Calculations on rubidium hexachlorotellurate (space group I4/m) with r²SCAN yield an E_f of -1.49 eV per atom. When Rb2TeCl6 (Fm-3m) is measured, the formation enthalpy is -1237 kJ/mol (single crystal, 298 K). With r2SCAN+D3(BJ), we obtain for CsLiS2Zn (space group I-4m2) (remark: without LO-TO splitting) a top zone-centre optical mode of 425 cm⁻¹. Calculations on wurtzite boron phosphide (space group P6_3mc) (uniaxial strain ε = -0.8% along [11-20]) with r²SCAN yield a calculated minimum direct band gap of 2.861 eV. Experiment gives BP (F-43m) a smallest direct gap of 4.25 eV (film, photo- and electroreflectance). With HSE, we obtain for PbSSeSn2Te (space group I4mm) a cell volume per atom of 29.1 A^3/atom. Calculations on AlCu2InSe2Te2 (space group P1) with optB88-vdW yield a calculated VBM–CBM gap of 0.39 eV. With r2SCAN+D3(BJ), we obtain for GeINaO6 (space group P312) ((0001) in-plane biaxial strain of -3%) a calculated minimum direct band gap of 4.181 eV. With GGA-PBEsol, we obtain for SrMgCo2Si2 (space group P-3m1) a near-Fermi-level density of states (DOS, window half-width ≈ 0.2 eV) of 0.685 states/eV per atom, a spin polarization near the Fermi level of -3.76 %, a Hill-averaged shear modulus GH of 57.91 GPa, an E_Hill of 142.1 GPa, a C11 of 198.7 GPa and a C12 of 56.13 GPa. With HSE, we obtain for C2Mo3N2Ru (space group P-3m1) (remark: doubtful: it includes the strain energy of another functional's geometry) an E_f of -0.16 eV per atom. With r²SCAN, we obtain for Ba3Ga2Pd3SiZn3 (space group Cm) an E_f of -0.53 eV per atom. With GFN1-xTB (tight binding), we obtain for C7Ge5Ti2 (space group R3m) a conduction-band effective mass of 2.50 m₀. With LDA (VWN), we obtain for MoC (space group Cmcm) (at 12 GPa) a near-Fermi-level density of states (DOS, window half-width ≈ 0.2 eV) of 0.476 states/eV per atom and a ⟨vF⟩ of 5.981 10⁵ m/s. With HSE, we obtain for SeTe3Ti4 (space group C2) a calculated VBM–CBM gap of 0.00 eV.